MoS4W, 2D form
functional: WC
calculated Eg: 1.82 eV

BiIn3O6 (R3)
functional: MACE-MPA-0 (machine-learned potential)
single-crystal elastic constant C44: 52.11 GPa
Poisson's ratio (Hill): 0.331
polycrystalline longitudinal sound velocity: 5.100 km/s
vt (polycrystal): 2.566 km/s
elastic-constant Debye temperature TD: 354.8 K

FeMnPd2 (Pmmm)
functional: PBE
remark: not the ground state
enthalpy of formation: -0.09 eV atom⁻¹

4H-ZnS (P63mc), -2.25% biaxial strain in the (0001) plane
functional: rSCAN
mean atomic volume: 18.9 A^3/atom
expt.: unstrained ZnS (4-layer polytype, P63mc): volume = 19.81 Å³/atom (diffraction)